Simulation summary

LDA predicts that CuNi (P3m1, #156) (external pressure of 2 GPa) has a calculated band gap of 0.00 eV. evGW@r²SCAN gives ordered Ba0.5Sr0.5O2 (C2/m, #12) (external pressure of 8 GPa) a calculated band gap of 5.24 eV. r²SCAN+rVV10 gives Pt2S6V (C2/m, #12) a calculated band gap of 0.00 eV. sX-LDA gives OsO4 (I-42m) a calculated band gap of 3.98 eV. HSE06 predicts that BaF6MnZn (P312, #149) has a calculated band gap of 4.73 eV. evGW@r²SCAN predicts that InKP2S7 (C2, #5) (external pressure of 2 GPa) has a calculated band gap of 3.96 eV. HSE06 predicts that LiPd2In (Fm-3m) has a calculated band gap of 0.00 eV. vdW-DF-cx predicts that L12 Pt3Sn (+1% strain applied along the [111] axis) has a calculated band gap of 0.00 eV. GFN1-xTB (tight binding) gives GeSi5 (C222) (+3% biaxial strain in the (001) plane) a calculated band gap of 0.24 eV. HSEsol gives TiZr3S4Se4 (P3m1) (+0.5% uniaxial strain along [1-100]) a calculated band gap of 0.84 eV. r²SCANh gives Ba3Bi2Li2NaSb (Ima2, #46) a calculated band gap of 1.40 eV. DD-r²SCANH predicts that Br6CdNi2 (P-31m, #162) has a calculated band gap of 4.07 eV. SCAN+rVV10 predicts that Pb4MgS3Se2 (I4mm) has a calculated band gap of 0.93 eV. PBEsol gives CaFeGeO6Sr (P4/nmm, #129) a calculated band gap of 0.00 eV. HSE06 gives AsCa2N3 (Cmc21, #36) a calculated band gap of 3.94 eV. MS2 gives BaSr3Pb4Bi4S2 (Amm2) a calculated band gap of 0.00 eV. PBEsol predicts that Fe5Mn2Ti (I4/mmm, #139) (external pressure of 5 GPa) (remark: doubtful) has a calculated band gap of 0.00 eV. r²SCAN+D3(BJ) predicts that bismuth monoiodide (BiI) (F-43m, #216) has a calculated band gap of 0.00 eV. Experimentally, BiI (C2/m) has a band gap of 0.09 eV (ARPES). HSE06+D3 gives CFC-13 (CClF3) (Cmc21, #36) (external pressure of 4.5 GPa) a calculated band gap of 8.79 eV. LDA gives BaKSb (F-43m, #216) a calculated band gap of 1.17 eV. rev-vdW-DF2 gives HfS8Sn3 (P3m1, #156) a calculated band gap of 1.00 eV. HSE06 gives NbO7Y3 (Cmcm, #63) (+0.8% (001) biaxial strain) a calculated band gap of 4.46 eV. r²SCAN0 predicts that Au2MgSe4Si (I-42m, #121) has a calculated band gap of 1.76 eV. HISS predicts that NiSnBi (R-3m) has a calculated band gap of 0.00 eV. PBEsol gives scheelite SrWO4 (I41/a) (+3% shear strain between [001] and [100]) a calculated band gap of 4.34 eV. GW (G₀W₀@HSE06) predicts that CaAg2S2 (P-3m1) has a calculated band gap of 2.11 eV. HSE12 gives GaO3Si (P-31m, #162) (applied [1-100]–[0001] shear of +2.25%) a calculated band gap of 5.86 eV. GAM gives Co2NiSi3Ti3 (Cm, #8) a calculated band gap of 0.00 eV. PBEsol gives cadmium orthogermanate (Cd2GeO4) (I-42d, #122) a calculated band gap of 1.05 eV. Measurements on Cd2GeO4 (amorphous) find an optical gap of 3.4 eV. LAK gives AlB4N5 (I-4m2, #119) (-0.5% (100) biaxial strain) a calculated band gap of 4.34 eV. HSEsol gives M'-lutetium tantalate (-1% (100) biaxial strain) a calculated band gap of 5.54 eV. GW (G₀W₀@HSE06) predicts that germanium tetrabromide (GeBr4) (C2/c, #15) (external pressure of 8 GPa) has a calculated band gap of 4.88 eV.